Computed values

| Crystal | Space group | System | Theory | Remark | Result | experimental value |
|---|---|---|---|---|---|---|
| Heusler MnRh2Ge | Fm-3m | - | RPBE | - | magnetic moment per atom 1.18 μ_B/atom | saturation moment per atom 1.16 μB (L2_1 Heusler) |
| GeBi2Te4 | R-3m, #166 | - | rVV10 | - | theoretical direct gap E_g,dir 0.501 eV | band gap 0.18 eV |
| β-NiMn | - | - | MEAM (force field) | without LO-TO splitting | highest optical phonon frequency at Γ 311 cm⁻¹ | - |
| fcc Ag | - | - | MACE-MPA-0 (machine-learned potential) | - | bulk modulus B 83 GPa | bulk modulus 100.7 GPa (298 K, isothermal) |
| Gd2Ni12P7 | P-6, #174 | - | PBE+U | - | unit cell dimension a 9.049 Å; unit-cell parameter c 3.704 Å | - |
| NaLaZr2O6 | P4/mmm | - | DFT (PBE) | doubtful | conduction-band effective mass 0.63 m_0 | - |
| GaAl6NAs6 | Cm, #8 | - | rSCAN | doubtful: it includes the strain energy of another functional's geometry | enthalpy of formation -0.62 eV/atom | - |
| Sn3Se4S2 | - | nanosheet, uniaxially strained in-plane by +1%, normal to a shortest lattice vector | DFT (PBEsol) | - | electron affinity 5.29 eV | - |
| zinc-blende NbN | - | - | DFT (PBEsol) | - | density of states within about 0.2 eV of the Fermi energy 0.685 states/eV per atom; mean Fermi speed 3.788 10⁵ m/s | - |
| rock-salt AgBr | Fm-3m | +1% biaxial strain in the (111) plane | AM05 | without LO-TO splitting | highest optical phonon frequency at Γ 85 cm⁻¹ | unstrained AgBr (Fm-3m): highest zone-centre phonon 85 cm⁻¹ (25 K, far-infrared reflection) |
| BiSeI | Pnma, #62 | in the unit cell of BiSI | DFT-LDA | - | theoretical VBM–CBM gap 1.35 eV | BiSeI (Pnma): optical gap 1.29 eV (roughly, at an unstated temperature, by diffuse reflectance, on a single crystal) |
| YbGeP2 | P3m1, #156 | under 4 GPa pressure | r2SCAN meta-GGA | - | density of states within about 0.2 eV of the Fermi energy 0.422 states/eV per atom; mean Fermi speed 4.307 10⁵ m/s | - |
| Si7C | C2/m, #12 | under biaxial strain of +2.25% in the (001) plane | r2SCAN meta-GGA | - | distance from C to its farthest first-shell neighbor 2.159 Å; out-of-plane strain normal to (001) -0.999 % | - |
| InCu2VF7 | Imma | - | PBE+U | - | magnetic moment per atom 0.27 μ_B/atom | - |
| MnZnCl2Br2 | C2/m, #12 | - | rVV10 | doubtful | conduction-band effective mass 1.14 m_0 | - |
| ScBiAl2O6 | R3, #146 | uniaxial [0001] strain of +0.8% | DFT (PBE) | - | theoretical direct gap E_g,dir 3.119 eV | - |
| Ga2AlSb3 | I-4m2, #119 | - | DFT (PBEsol) | - | theoretical VBM–CBM gap 0.36 eV | - |
| ordered AlAs0.25Sb0.75 | Amm2, #38 | - | PBEsol+D3 | - | harmonic average of the effective mass of holes over crystal directions 0.186 m_0 | - |
| 3R-MoS2 | R3m, #160 | under 1 GPa pressure | PBE+D3(BJ) | without LO-TO splitting | highest optical phonon frequency at Γ 465 cm⁻¹ | MoS2 (P63/mmc) at ambient pressure: highest zone-centre phonon 470 cm⁻¹ (300 K, infrared reflectivity) |
| BaSrTa2O6 | P4/mmm, #123 | - | DFT (PBE) | - | density of states within about 0.2 eV of the Fermi energy 0.249 states/eV per atom | - |
| CaMg2PBi | P3m1 | - | LAK | - | conduction-band effective mass 0.39 m_0 | - |
| GeSi2C2Sn | Cm, #8 | +1.5% biaxial strain in (100), no Poisson relaxation | DFT-LDA | - | density of states within about 0.2 eV of the Fermi energy 0.086 states/eV per atom; E(ε) − E(0) 6.607 meV/atom; mean in-plane normal stress in the tension-positive convention 4.695 GPa | - |
| L10 TiGa | P4/mmm, #123 | - | DFT-LDA | - | lowest Γ-point phonon frequency excluding acoustic modes (imaginary reported as negative) 201.6 cm⁻¹ | - |
| Ta3VO10 | Pm, #6 | under 3 GPa pressure | HSE06 hybrid DFT | - | theoretical VBM–CBM gap 2.35 eV | - |